Q: What does r²SCAN give for sellaite (magnesium fluoride) (-0.8% uniaxial deformation along [110])?
A: The hole mass (harmonic mean over directions) is 3.075 m_e.

Task: estimate the PBE+D3(BJ) result for NaCu$_{3}$O$_{2}$ [R$\bar{3}$m].
Answer: hole mass (harmonic mean over directions) 0.782 m_e

Q: What does PW91 give for GeCSi$_{2}$O$_{8}$ [C2]?
A: The hole mass (harmonic mean over directions) is 2.422 m_e.

Q: What does r²SCAN give for Sr2InNbO6 [Fm-3m] (remark: doubtful)?
A: The hole mass (harmonic mean over directions) is 1.309 m_e.

Task: estimate the GGA-PBEsol result for InScO3 [R32] (remark: doubtful).
Answer: hole mass (harmonic mean over directions) 1.387 m_e

Q: What does LAK give for ordered AlP$_{0.25}$As$_{0.5}$Sb$_{0.25}$ [Pm] (+2.4% uniaxial deformation along [001]) (remark: doubtful)?
A: The hole mass (harmonic mean over directions) is 0.386 m_e.

Q: What does GGA-PBE give for NaLiC2 [Imm2] (+2% biaxial strain in the (010) plane) (remark: doubtful)?
A: The hole mass (harmonic mean over directions) is 2.060 m_e.

Task: estimate the rev-vdW-DF2 result for Sn3GeO4 [P21] (-3% biaxial strain in the (010) plane).
Answer: hole mass (harmonic mean over directions) 1.081 m_e, energy relative to the unstrained cell 10.14 meV/atom and mean in-plane stress, positive in tension -2.857 GPa

Q: What does GGA-PBE give for ordered Sn$_{0.25}$Si$_{0.25}$Ge$_{0.5}$O$_{2}$ [C2/m] (C2/m chemical order, 33% hetero-pairs)?
A: The hole mass (harmonic mean over directions) is 1.442 m_e and the energy relative to the P-1 order is 22.78 meV/atom.

Q: What does GGA-PBEsol give for ZrSnSSe$_{3}$ [P3m1]?
A: The hole mass (harmonic mean over directions) is 0.704 m_e.

Task: estimate the GGA-PBEsol result for MgAg2SiSe4 [I-4] (on the lattice of MgAg2SiS4).
Answer: hole mass (harmonic mean over directions) 0.485 m_e

Q: What does GGA-PBE give for ordered In$_{0.2}$Ga$_{0.2}$Al$_{0.6}$N [R3m] (biaxially strained by +1% in the (0001) plane)?
A: The hole mass (harmonic mean over directions) is 0.678 m_e, the energy relative to the unstrained cell is 2.714 meV/atom and the mean in-plane stress, positive in tension is 3.741 GPa.

Task: estimate the PBE+D3(BJ) result for ordered Cd$_{0.5}$Zn$_{0.5}$Se [P3m1] (+1% uniaxial deformation along [0001]).
Answer: hole mass (harmonic mean over directions) 0.200 m_e, energy relative to the unstrained cell 0.650 meV/atom and uniaxial stress, positive in tension 0.795 GPa

Q: What does GGA-PBE give for ScBN$_{2}$ [Cm]?
A: The hole mass (harmonic mean over directions) is 1.069 m_e.

Task: estimate the r²SCAN result for GaBPAs [R3m].
Answer: hole mass (harmonic mean over directions) 0.220 m_e

Task: estimate the r²SCAN result for zincblende gallium phosphide [F$\bar{4}$3m] (+2% uniaxial deformation along [110]).
Answer: hole mass (harmonic mean over directions) 0.230 m_e, energy relative to the unstrained cell 3.394 meV/atom and uniaxial stress, positive in tension 2.837 GPa
Measurements on unstrained GaP (F-43m) find a hole mass of 0.6 m_e (single value).

Task: estimate the GFN1-xTB (tight binding) result for zincblende copper(I) chloride [F$\bar{4}$3m].
Answer: hole mass (harmonic mean over directions) 2.398 m_e, shear modulus (Hill average) 12.66 GPa, Young's modulus (Hill average) 35.47 GPa, elastic constant C11 69.54 GPa and elastic constant C12 54.81 GPa
In experiments on CuCl (F-43m), the hole mass is 2.01 m_e (from emission band temperature shift, exciton-electron collision emission), the shear modulus is 8.9 GPa, the Young's modulus is 24.8 GPa, the C11 is 45.4 GPa (sphalerite) and the C12 is 36.3 GPa (single crystal, 300 K).

Task: estimate the DFT-LDA result for Ge$_{2}$In$_{2}$O$_{5}$ [P$\bar{3}$m1] (remark: doubtful: the gap is so narrow that the bands may be inverted).
Answer: hole mass (harmonic mean over directions) 1.118 m_e

Q: What does PBE+D3(BJ) give for ordered W$_{0.5}$Mo$_{0.5}$Se$_{1.75}$Te$_{0.25}$ [Pm]?
A: The hole mass (harmonic mean over directions) is 0.966 m_e.

Q: What does GGA-PBEsol give for ordered Sc$_{0.25}$In$_{0.75}$N [Cm] (biaxially strained by +2.4% in the (001) plane) (remark: doubtful)?
A: The hole mass (harmonic mean over directions) is 0.302 m_e.

Q: What does PW91 give for rhombohedral barium titanate ([0001] axis strained by +3%, remaining dimensions unchanged) (remark: doubtful)?
A: The hole mass (harmonic mean over directions) is 1.259 m_e.

Q: What does r²SCAN give for ordered Ga$_{0.5}$Al$_{0.5}$P$_{0.375}$As$_{0.625}$ [Pm]?
A: The hole mass (harmonic mean over directions) is 0.276 m_e.

Q: What does r²SCAN give for ordered Ge$_{0.25}$Sn$_{0.75}$S$_{1.25}$Se$_{0.75}$ [Pm] (biaxially strained by +1.6% in the (001) plane)?
A: The hole mass (harmonic mean over directions) is 0.591 m_e.

Q: What does GLLB-SC give for a 2D form of Bi$_{2}$ScSbSe$_{2}$Te$_{4}$ (biaxial in-plane strain ε = +3%)?
A: The hole mass (harmonic mean over directions) is 1.087 m_e.